Calculations on BiCdSbTe (R3m) (on the lattice of CdInSbTe) with WC yield a calculated bandgap of 0.2 eV.

With HSE06 hybrid DFT, we obtain for VMo2 (C2/m) a calculated bandgap of 0.0 eV.

In the lab, unstrained CuO2Y (phase not stated) shows an optical gap of 3.5 eV. With HSE06 hybrid DFT, we obtain for delafossite CuO<sub>2</sub>Y (R-3m) (+2% uniaxial strain along [11-20]) a calculated bandgap of 3.8 eV.

Calculations on Mo<sub>3</sub>SSe<sub>7</sub>W (P3m1) (at 6 GPa) with HSE06+D3(BJ) yield a calculated bandgap of 0.7 eV.

With QSGW, we obtain for AlInN<sub>3</sub>Sc (P3m1) (+2% biaxial strain in the (0001) plane, other dimensions held) a calculated bandgap of 3.4 eV.

Calculations on Li<sub>7</sub>O<sub>6</sub>Ta (R3) (-1.2% biaxial strain in the (0001) plane) with HISS yield a calculated bandgap of 7.0 eV.

With HSE06 hybrid DFT, we obtain for TiVS2Te2 (P-6m2) (on the lattice of TiMoS2Te2) a calculated bandgap of 0.0 eV.

Calculations on B<sub>2</sub>GeO<sub>6</sub>Pb (R-3) (on the lattice of CaB2GeO6) with r²SCAN+rVV10 yield a calculated bandgap of 4.3 eV.

Calculations on AsFTe (P6<sub>3</sub>mc) with DD-PBE0 yield a calculated bandgap of 1.7 eV.

In experiments on LiO (P63/mmc), the optical gap is 3.0 eV (powder, 295 K, UV/Vis diffuse reflectance). Calculations on LiO (Immm) with DSH yield a calculated bandgap of 6.9 eV.

With r2SCAN meta-GGA, we obtain for W3MoSe8 (P-6m2) (-1.2% biaxial strain in the (0001) plane) a calculated bandgap of 1.1 eV.

Calculations on GeMgO<sub>8</sub>Sb<sub>2</sub> (C2/m) with HSE06 hybrid DFT yield a calculated bandgap of 2.5 eV.

Calculations on Co<sub>2</sub>MoTa (Cmmm) with WC yield a calculated bandgap of 0.0 eV.

With DFT-LDA, we obtain for SrLaNi2N2 (P-4m2) a calculated bandgap of 0.0 eV.

With HISS, we obtain for BaGaPd (P4/nmm) a calculated bandgap of 0.0 eV.

With HSE06+D3(BJ), we obtain for Se<sub>4</sub>TiZr (P2/m) (-3% uniaxial strain along [010], other dimensions held) a calculated bandgap of 0.0 eV.

With DFT-LDA, we obtain for AuPtY<sub>2</sub> (Amm2) (on the lattice of Y2PtCu) a calculated bandgap of 0.0 eV.

Calculations on Co<sub>2</sub>FeNPd (P4/mmm) with LDA+SOC yield a calculated bandgap of 0.0 eV.

Calculations on Cs<sub>2</sub>O<sub>3</sub>Te (P321) with DD-r²SCANH yield a calculated bandgap of 6.4 eV.

With r2SCAN meta-GGA, we obtain for BaSSeSn (Pmm2) a calculated bandgap of 0.5 eV.

With HSEsol+SOC, we obtain for Cl<sub>6</sub>CsMg<sub>2</sub>Rb (Fm-3m) a calculated bandgap of 5.5 eV.

With sX-LDA, we obtain for CdSSeSr (R3m) a calculated bandgap of 2.3 eV.

Calculations on Al<sub>7</sub>P<sub>4</sub>Sb<sub>3</sub> (R3m) with r2SCAN meta-GGA yield a calculated bandgap of 0.5 eV.

With HSE06 hybrid DFT, we obtain for AlIn<sub>2</sub>P<sub>3</sub> (P3m1) a calculated bandgap of 2.0 eV.